| crystal | space group | system | experimental value | method | remark | result |
|---|---|---|---|---|---|---|
| orthorhombic Hg₂Be₂STe₃ | Pmm2, orthorhombic | -2% (001) biaxial strain | - | GW (G0W0@PBE) | - | theoretical minimum direct energy gap 0.565 eV |
| monoclinic GaIn₃P₃As | Pm, monoclinic | -2.25% (001) biaxial strain | - | WC | - | theoretical minimum direct energy gap 0.320 eV |
| orthorhombic Ga₂In₃P₃As₂ | Imm2, orthorhombic | -1% (001) biaxial strain | - | HISS | - | theoretical minimum direct energy gap 1.677 eV; energy relative to the unstrained structure 1.791 meV/atom; mean in-plane stress σ∥ (positive = tensile) -1.214 GPa |
| rhombohedral magnesium zirconate (MgZrO₃) | R3c, rhombohedral | - | - | LAK | - | theoretical minimum direct energy gap 5.467 eV |
| monoclinic Zn₃PbTeSSe₂ | Cm, monoclinic | - | - | HSEsol | - | theoretical minimum direct energy gap 2.393 eV |
| orthorhombic Zn₃Hg₂S₂Te₃ | Imm2, orthorhombic | - | - | HSE12+SOC | - | theoretical minimum direct energy gap 0.820 eV; directionally averaged hole effective mass (harmonic mean) 0.197 m_e |
| monoclinic yttrium bromide (YBr₃) | C2/m, monoclinic | - | - | SOGGA11-X | - | theoretical minimum direct energy gap 6.773 eV |
| rhombohedral Li₂CsAs | R3̄m, rhombohedral | - | - | HSE06 | - | theoretical minimum direct energy gap 1.111 eV |
| Ca4HgO5 | I4/m | on the lattice of Cd4HgO5 | - | PBEsol | - | theoretical minimum direct energy gap 1.996 eV |
| orthorhombic RbCN | Pmmn, orthorhombic | - | - | HSE06 | - | theoretical minimum direct energy gap 7.138 eV; directionally averaged hole effective mass (harmonic mean) 3.519 m_e |
| tetragonal Zn₃MgO₄ | P4̄m2, tetragonal | - | Mg0.25Zn0.75O (alloy, wurtzite, P63mc): band gap = 3.8 eV (film, 300 K, optical absorption) | TASK | - | theoretical minimum direct energy gap 2.642 eV |
| monoclinic tritin tetroxide (Sn₃O₄) | P2₁/c, monoclinic | - | - | vdW-DF3-opt1 | - | theoretical minimum direct energy gap 2.332 eV |
| monoclinic Bi₂S₂Te | C2/m, monoclinic | - | - | HSE06+D3(BJ) | - | theoretical minimum direct energy gap 1.749 eV; arithmetic mean of the Voigt and Reuss shear moduli 25.18 GPa; VRH Young's modulus 63.01 GPa; νH 0.251 |
| tetragonal B₂AsN | P4̄m2, tetragonal | - | - | r²SCAN+D4 | doubtful: the gap is so narrow that the bands may be crossed or inverted | theoretical minimum direct energy gap 0.140 eV |
| rhombohedral Ag₃Na₃Sb₂ | R3̄m, rhombohedral | ε_[0001] = +1%, uniaxial | - | LDA | - | theoretical minimum direct energy gap 0.550 eV |
| tetragonal In₂CuAuTe₄ | I4̄2m, tetragonal | - | - | HSE06 | - | theoretical minimum direct energy gap 0.443 eV; directionally averaged hole effective mass (harmonic mean) 0.125 m_e |
| orthorhombic CsHO | Cmc2₁, orthorhombic | - | - | SOGGA11-X | - | theoretical minimum direct energy gap 7.243 eV |
| rhombohedral Mg₂Pb₃S₅ | R3̄m, rhombohedral | at the lattice parameters of Pb₃Cd₂S₅ | - | r²SCAN | - | theoretical minimum direct energy gap 1.384 eV |
| scheelite-type CaMoO4 | I41/a | +1% biaxial strain in the (110) plane | unstrained CaMoO4 (I41/a): band gap = 4.76 eV (single crystal, optical absorption edge) | LDA | - | theoretical minimum direct energy gap 3.195 eV |
| stannite Cu2ZnSiTe4 | I-42m | +1.2% biaxial strain in the (100) plane | unstrained Cu2ZnSiTe4 (tetragonal, I-42m): band gap = 1.47 eV | HISS+SOC | - | theoretical minimum direct energy gap 1.272 eV; energy relative to the unstrained structure 1.792 meV/atom; mean in-plane stress σ∥ (positive = tensile) 0.891 GPa |
| hexagonal TaNaSe₂ | P6̄m2, hexagonal | - | - | PBEsol | - | theoretical minimum direct energy gap 1.218 eV |
| monoclinic Sn₂RbCsF₆ | Pm, monoclinic | at the lattice parameters of CsRbGe₂F₆ | - | HSE06 | - | theoretical minimum direct energy gap 3.333 eV |
| Cu2GaAlS3Se | P1 | on the lattice of Cu2InAlS3Se | - | PBEsol0+SOC | - | theoretical minimum direct energy gap 2.826 eV |
| hexagonal Al₂GaN₃ | P6₃mc, hexagonal | at p = 4 GPa | Al2GaN3 (alloy, P63mc): band gap = 4.87 eV (film, optical transmittance and reflectance) | TASK | - | theoretical minimum direct energy gap 4.805 eV |
| NiAs-type MgTe | P63/mmc | +1% biaxial strain in the (0001) plane | unstrained MgTe (F-43m): band gap = 3.6 eV | TPSSh | - | theoretical minimum direct energy gap 2.556 eV |
| NaCl-type sodium bromide | - | ε_[110] = -2%, uniaxial | unstrained NaBr (Fm-3m): band gap = 7.7 eV (single crystal) | rSCAN | - | theoretical minimum direct energy gap 4.809 eV |
| Mg2SSe | P-4m2 | - | - | HSE03 | - | theoretical minimum direct energy gap 3.639 eV |
| monoclinic Zn₄SSe₃ | Cm, monoclinic | -1.5% (001) biaxial strain, out-of-plane dimension fixed | - | B1WC | - | theoretical minimum direct energy gap 2.483 eV |
| InAl2P2As | Imm2 | - | - | CAM-B3LYP | - | theoretical minimum direct energy gap 4.712 eV |
| γ-indium sulfide | - | at the lattice parameters of Y₂S₃ | unstrained In2S3 (β, I41/amd): smallest direct gap = 2.03 eV (300 K, optical) | rMGGAC | doubtful: the run may have ended in a false, metastable or unconverged electronic or spin state | theoretical minimum direct energy gap 0.323 eV |
| Cu2Al2SeS3 | C2 | - | - | HISS | - | theoretical minimum direct energy gap 3.483 eV; directionally averaged hole effective mass (harmonic mean) 0.682 m_e; arithmetic mean of the Voigt and Reuss shear moduli 36.53 GPa; VRH Young's modulus 95.16 GPa; νH 0.302; polycrystalline longitudinal sound velocity 5.799 km/s |
| monoclinic Pb₄O₂SBr₂ | C2/m, monoclinic | - | - | HISS | - | theoretical minimum direct energy gap 2.764 eV |